Calculated properties

Crystal  Space group  Case  Method  B0 [GPa]  experimental value
NaCl-type cesium iodide  -  -  DFT (LDA)  13  CsI (Pm-3m): bulk modulus = 12.7 GPa (single crystal, 300 K, from single-crystal elastic constants)
α-molybdenum diboride  #191  on the lattice of NbB2  DFT-PBEsol  256  MoB2 (P6/mmm): bulk modulus = 317 GPa (powder, synchrotron XRD in a diamond anvil cell to 32.1 GPa)
B2PN  #8  -  GFN1-xTB (tight binding)  231  -
NiCu2Al  #216  -  DFT-PBEsol  169  -